spessartine (Mn3Al2Si3O12) | LAK | C33 308 GPa | C44 94.4 GPa | C66 94.4 GPa; vs experiment: C44 = 95.2 GPa (spessartite, garnet, single crystal, 298 K, 95 mol% spessartite)
bcc cesium | HSE06+D3 | C33 2.7 GPa | C44 1.7 GPa | C66 1.7 GPa; vs experiment: C44 = 1.5 GPa (bcc, 298 K)
europium hexaboride (No. 221) | RPBE | C33 416 GPa | C44 61.6 GPa | C66 61.6 GPa; vs experiment: C44 = 60 GPa (single crystal, 200 K, ultrasonic)
wurtzite cadmium sulfide (No. 186) | PBE0 | C33 93.9 GPa | C44 16.2 GPa | C66 17.9 GPa; vs experiment: C33 = 91.83 GPa (hexagonal, single crystal, 298 K), C44 = 14.6 GPa (wurtzite), C66 = 16.3 GPa
rutile tin dioxide | vdW-DF-cx | C33 398 GPa | C44 89.4 GPa | C66 192 GPa; vs experiment: C33 = 449 GPa (single crystal, ultrasonic pulse superposition), C44 = 103.1 GPa (cassiterite (rutile structure), 298 K), C66 = 207 GPa (single crystal, ultrasonic pulse superposition)
Nb-Rh compound NbRh3 (No. 221) | SCAN | C33 450 GPa | C44 202 GPa | C66 202 GPa
hcp terbium (No. 194) | PBEsol | C33 85.5 GPa | C44 21.9 GPa | C66 26.0 GPa; vs experiment: C33 = 74.39 GPa (α, close-packed hexagonal, single crystal, 300 K), C44 = 21.75 GPa (α, close-packed hexagonal, single crystal, 300 K)
ferroelectric sodium nitrite | RPBE | C33 44.1 GPa | C44 10.6 GPa | C66 8.4 GPa
corundum-type Ti2O3 (R-3c) | revTPSS | C33 312 GPa | C44 97.8 GPa | C66 87.2 GPa
iron oxychloride (No. 59) | r2SCAN0 | C33 14.7 GPa | C44 5.4 GPa | C66 63.6 GPa
cubic scandium oxide | PBE+D3 | C33 273 GPa | C44 86.9 GPa | C66 86.9 GPa
Ti2AlN MAX phase | r²SCAN | C33 311 GPa | C44 138 GPa | C66 134 GPa
Li2B4O7 (I41cd) | r²SCAN | C33 44.2 GPa | C44 57.2 GPa | C66 57.8 GPa; vs experiment: C33 = 56.8 GPa (tetragonal (4mm), single crystal), C44 = 57.3 GPa (tetragonal), C66 = 48.2 GPa (single crystal, 298 K, plate resonance)
LiSAF (LiSAF) | PBE0 | C33 104 GPa | C44 43.4 GPa | C66 32.2 GPa
CsCl-type cesium iodide | HSEsol | C33 24.6 GPa | C44 6.7 GPa | C66 6.7 GPa; vs experiment: C44 = 6.2 GPa (single crystal, 293 K, ultrasonic)
orthorhombic cesium lead bromide | BEEF-vdW | C33 19.4 GPa | C44 5.5 GPa | C66 6.3 GPa
cobalt disulfide (No. 205) | BLYP | C33 151 GPa | C44 60.8 GPa | C66 60.8 GPa
pyrite-type platinum diantimonide (No. 205) | revPBE+D3 | C33 244 GPa | C44 51.3 GPa | C66 51.3 GPa; vs experiment: C44 = 59 GPa (pyrite, single crystal, 298 K, ultrasonic pulse-echo)
rock-salt strontium oxide | r2SCAN+rVV10 | C33 194 GPa | C44 54.9 GPa | C66 54.9 GPa; vs experiment: C44 = 56 GPa (single crystal, single-crystal ultrasonics)
rock-salt tantalum carbide | LAK | C33 745 GPa | C44 194 GPa | C66 194 GPa; vs experiment: C44 = 153 GPa (B1, single crystal, ultrasonics)
cobalt(II,III) oxide (No. 227) | HSE06 | C33 326 GPa | C44 122 GPa | C66 122 GPa
rhodochrosite (manganese carbonate) | SCAN | C33 131 GPa | C44 43.5 GPa | C66 65.5 GPa; vs experiment: C33 = 133 GPa (Brillouin scattering), C44 = 44.5 GPa (Brillouin scattering), C66 = 66 GPa (Brillouin scattering)
rock-salt barium selenide (No. 225) | HSEsol | C33 94.9 GPa | C44 16.5 GPa | C66 16.5 GPa
åkermanite (dicalcium magnesium disilicate) | HSE06 | C33 158 GPa | C44 23.3 GPa | C66 63.8 GPa; vs experiment: C33 = 151 GPa (295 K, piezoelectric resonance), C44 = 30 GPa (295 K, piezoelectric resonance), C66 = 54 GPa (295 K, piezoelectric resonance)
rutile magnesium fluoride (No. 136) | B3LYP | C33 202 GPa | C44 55.0 GPa | C66 93.0 GPa; vs experiment: C33 = 199 GPa (tetragonal, single crystal, 298 K), C44 = 55.2 GPa (single crystal, 298 K, ultrasonic pulse), C66 = 97.8 GPa (single crystal, 298 K, ultrasonic pulse)
zirconium silicon sulfide (No. 129) | OFR2 | C33 223 GPa | C44 96.2 GPa | C66 130 GPa
NaCl-type terbium nitride | optB86b-vdW | C33 358 GPa | C44 118 GPa | C66 118 GPa
calcium magnesium orthosilicate olivine | revPBE | C33 198 GPa | C44 52.4 GPa | C66 46.2 GPa
β-K2SO4-type thallium selenate | r2SCAN+rVV10 | C33 39.3 GPa | C44 7.4 GPa | C66 12.2 GPa
Os (P63/mmc) | PBEsol | C33 891 GPa | C44 276 GPa | C66 276 GPa; vs experiment: C33 = 819.9 GPa (single crystal, 300 K), C44 = 270 GPa (single crystal), C66 = 268 GPa (single crystal)
Ti2GaN MAX phase | optB86b-vdW | C33 288 GPa | C44 126 GPa | C66 114 GPa
Mn2Al3Si3O11(OH)3 (No. 11) | r2SCAN0 | C33 298 GPa | C44 72.6 GPa | C66 97.9 GPa